First-principles data

formula, symmetry, case, method, remark, calculated band gap [eV], measured
rhombohedral ZrSc2SrO6, No. 155, -, DFT (PBE), -, 3.24, -
monoclinic ordered PbS0.4Se0.6, No. 12, -, HSE06@PBE, -, 0.58, -
Hf2ZrTiO8, Pmm2, -, r2SCAN meta-GGA, -, 2.86, -
SnHfO3, R-3, "+3% biaxial strain in the (0001) plane, other dimensions held", r2SCAN+rVV10, -, 2.72, -
beta-gallium nitride, -, at 4.5 GPa, GW (G0W0@PBE), -, 2.65, "GaN (zincblende, F-43m) at ambient pressure: band gap 3.27 eV (direct)"
rhombohedral ordered LiCd0.5Zn0.5F3, No. 146, +2.4% uniaxial strain along [11-20], DFT (PBE), -, 3.94, -
cubic HgPdMgLi, No. 216, -, optB86b-vdW, -, 0.00, -
trigonal Ga2AgLiO4, No. 156, "+2.4% uniaxial strain along [0001], other dimensions held", DFT (PBEsol), -, 0.00, -
monoclinic ReMo3S5Se3, No. 6, -0.75% biaxial strain in the (001) plane, DFT (PBE), -, 0.00, -
novgorodovaite (CaCH2O3Cl), -, "-1.5% biaxial strain in the (001) plane, other dimensions held", HSE06@PBE, -, 5.21, -
orthorhombic ordered Sb2Se1.5S1.5, No. 31, -1.6% biaxial strain in the (010) plane, PBE0@PBE, "doubtful: the k-points may have missed a band edge, or a crossing of bands", 1.94, "Sb2Se1.5S1.5 (alloy, Pnma): band gap 1.33 eV (nanostructure, optical absorption)"
rhombohedral ordered Hf0.2Zr0.8N, No. 166, +2% biaxial strain in the (0001) plane, r2SCAN meta-GGA, -, 0.00, -
Cd2SnGeO6, R3, -, PBEsol0, -, 3.22, -
CuPt-ordered InP0.5As0.5, -, -0.5% uniaxial strain along [0001], PBE+D3(BJ), -, 0.00, -
trigonal ordered In0.5Al0.5N, No. 156, -, PW91, -, 1.00, "In0.5Al0.5N (alloy, wurtzite, P63mc): optical gap 2.56 eV (film, sputtered on sapphire, degenerate n-type 10^20-10^21 cm-3, Burstein-Moss shifted)"
Au3Al2GaSe6, Cm, -, DFT (PBEsol), -, 0.00, -
anatase TiO2, I41/amd, -2% uniaxial strain along [001], mBJ, -, 3.11, "unstrained TiO2 (I41/amd): optical gap 3.2 eV (the edge, not the first allowed direct transition, at room temperature, by optical absorption)"
rutile germanium dioxide, -, -, GW (G0W0@LDA), -, 3.72, band gap 4.68 eV (rutile)
HfGe2SiO8, P3, +2.4% biaxial strain in the (0001) plane, HSE06@PBE, -, 5.21, -
hexagonal ZnKAs, No. 194, -, HSEsol, -, 1.15, -
trigonal ordered WS1.75Se0.25, No. 156, "+1% biaxial strain in the (0001) plane, other dimensions held", PBE+D3(BJ), -, 0.71, -
hexagonal NaCl (sodium chloride), No. 194, started as wurtzite, DFT (PBE), -, 4.75, "NaCl (Fm-3m): band gap 8.72 eV (from Wannier series limit, n=1 and 2 lines, optical exciton series)"
orthorhombic Si2CO6, No. 21, -, MS2, -, 6.40, -
tetragonal ordered PbSe0.5Te0.5, No. 115, -, HSEsol, -, 0.58, "PbSe0.5Te0.5 (alloy, Fm-3m): band gap 0.3 eV (300 K, optical gap)"